| Crystal | Space group | System | Method | Remark | Result | experiment |
|---|---|---|---|---|---|---|
| yttrium gallium aluminum nitride YGaAl<sub>2</sub>N<sub>4</sub> | P-42m | uniaxial strain ∥ [001]: -1% | PBEsol | - | ⟨ε<sub>⊥</sub>⟩ 0.402 % | - |
| Ge<sub>4</sub>Si<sub>3</sub> | R3m | - | PBEsol | - | harmonic average of the effective mass of holes over crystal directions 0.121 mₑ | - |
| trirutile Ta<sub>2</sub>VO<sub>6</sub> | - | nonmagnetic calculation | PBEsol | - | lattice parameter a 4.802 Å; lattice parameter c 8.633 Å; density 8.487 g/cc; mean nearest-neighbor separation 1.992 Å | Ta2VO6 (P42/mnm): a = 4.667, c = 9.129 Å (diffraction) |
| HfNF | F-43m | - | GW (G₀W₀@PBE) | - | calculated energy band gap 5.27 eV | - |
| iron oxide Fe<sub>2</sub>O<sub>3</sub> | R-3c | uniaxial strain ∥ [1-100]: +1% | PBE | - | mean atomic volume 8.8 Å^3/atom | unstrained Fe2O3 (R-3c): volume 10.06 Å³/atom (diffraction) |
| InAgSi<sub>2</sub>O<sub>6</sub> | I-42m | - | GW (G₀W₀@PBEsol) | - | calculated minimum vertical band gap 2.557 eV | - |
| scandium indium oxide ScIn<sub>3</sub>O<sub>6</sub> | P-3m1 | - | HSEsol | - | calculated minimum vertical band gap 2.749 eV | - |
| MoSeTe | P6<sub>3</sub>mc | external pressure of 8 GPa | HSE06@PBE | - | calculated minimum vertical band gap 1.641 eV | - |
| NaCl-type CeO | - | - | PET-OMat-S (machine-learned potential) | without LO-TO splitting | maximum zone-center phonon frequency (no LO-TO splitting) 374 cm⁻¹ | - |
| PtSe2Te2V | P2/m | on the lattice of WPtSe2Te2 | rev-vdW-DF2 | - | net magnetization 0.26 Bohr magnetons per atom | - |
| indium gallium aluminum antimonide InGaAlSb<sub>3</sub> | Cm | space group Cm (form 2) before optimization | PBEsol | - | mean atomic volume 30.7 Å^3/atom | - |
| ZrTi3V2N6 | Pmm2 | - | GFN1-xTB (tight binding) | - | mean atomic volume 8.7 Å^3/atom | - |
| SbAl5P3As3 | Cm | - | PET-MAD-S 1.6 (machine-learned potential) | - | modulus of rigidity (Hill average) 39.81 GPa; isotropic Young's modulus in the Voigt–Reuss–Hill (VRH) scheme 99.03 GPa; ν<sub>VRH</sub> 0.244; longitudinal acoustic velocity (polycrystalline average) 5.757 km/s; aggregate shear-wave velocity V<sub>S</sub> 3.351 km/s; Debye temperature from elastic constants 392.5 K | - |
| BiTeI | - | 2D slab, biaxial strain ε<sub>∥</sub> = +1.5% | HSE06@PBE | - | calculated energy band gap 1.94 eV | - |
| Sr<sub>2</sub>Cu<sub>3</sub>O<sub>4</sub>Cl<sub>2</sub> | I4/mmm | at the lattice parameters of Sr<sub>2</sub>Cu<sub>3</sub>O<sub>4</sub>Br<sub>2</sub> | PW91 | doubtful | density of states within about 0.4 eV of the Fermi energy 0.316 states/eV per atom; maximum site-projected spin moment 0.000 μ_B | unstrained Sr2Cu3O4Cl2 (I4/mmm): ordered moment 0.4 μB (single crystal, for Cu, 10 K, neutron diffraction) |
| intermetallic Li<sub>7</sub>Sn<sub>2</sub> | Cmmm | uniaxial strain ∥ [010]: +0.5% | r²SCAN | - | calculated energy band gap 0.00 eV | - |
| ordered Cd<sub>0.2</sub>Mg<sub>0.8</sub>O | I-4m2 | - | B3LYP | - | calculated minimum vertical band gap 3.754 eV | - |
| WC-type WN | - | -1% biaxial strain parallel to (0001) | WC | - | density of states within about 0.2 eV of the Fermi energy 0.478 states/eV per atom; mean Fermi velocity ⟨v<sub>F</sub>⟩ 7.553 10⁵ m/s; energy relative to the unstrained structure 4.548 meV per atom; mean in-plane normal stress in the tension-positive convention -7.200 GPa | - |
| zinc blende CdTe | F-43m | at the lattice parameters of HgTe | r²SCAN | - | modulus of rigidity (Hill average) 14.16 GPa; isotropic Young's modulus in the Voigt–Reuss–Hill (VRH) scheme 37.88 GPa; stiffness matrix element C11 50.34 GPa; stiffness matrix element C12 33.29 GPa; stiffness matrix element C44 19.88 GPa | unstrained CdTe (F-43m): shear modulus 14.2 GPa; unstrained CdTe (cubic, F-43m): Young's modulus 36.52 GPa, C11 53.3 GPa (single crystal, 300 K, ultrasonic or resonance frequency); unstrained CdTe (zinc blende, F-43m): C44 20.18 GPa (298 K); unstrained CdTe (zincblende, F-43m): C12 36.81 GPa (298 K) |
| lithium rhodium oxide Li<sub>8</sub>RhO<sub>6</sub> | P6<sub>3</sub>cm | - | MACE-MPA-0 (machine-learned potential) | - | modulus of rigidity (Hill average) 33.43 GPa; isotropic Young's modulus in the Voigt–Reuss–Hill (VRH) scheme 87.47 GPa; stiffness matrix element C11 125.5 GPa; stiffness matrix element C12 65.18 GPa; stiffness matrix element C13 52.98 GPa; stiffness matrix element C33 99.43 GPa | - |
| strontium zirconium oxide SrZrO<sub>3</sub> | R3m | - | PET-MAD-S 1.6+D3(BJ) (machine-learned potential) | - | lowest zone-center optical phonon frequency (negative if imaginary) 25.66 cm⁻¹ | - |
| rubidium niobium oxide Rb<sub>3</sub>NbO<sub>8</sub> | I-42m | - | PBE | - | electron band mass 2.26 mₑ | - |
| Mg<sub>2</sub>TiSiO<sub>6</sub> | R3 | - | PBEsol0 | - | calculated energy band gap 5.84 eV | - |
| t-Se | - | uniaxial strain ∥ [11-20]: -1.5% | PBE+D3(BJ) | without LO-TO splitting | maximum zone-center phonon frequency (no LO-TO splitting) 203 cm⁻¹ | unstrained Se (trigonal, P3121): highest zone-centre phonon 29.5 meV (A1 mode, Raman) |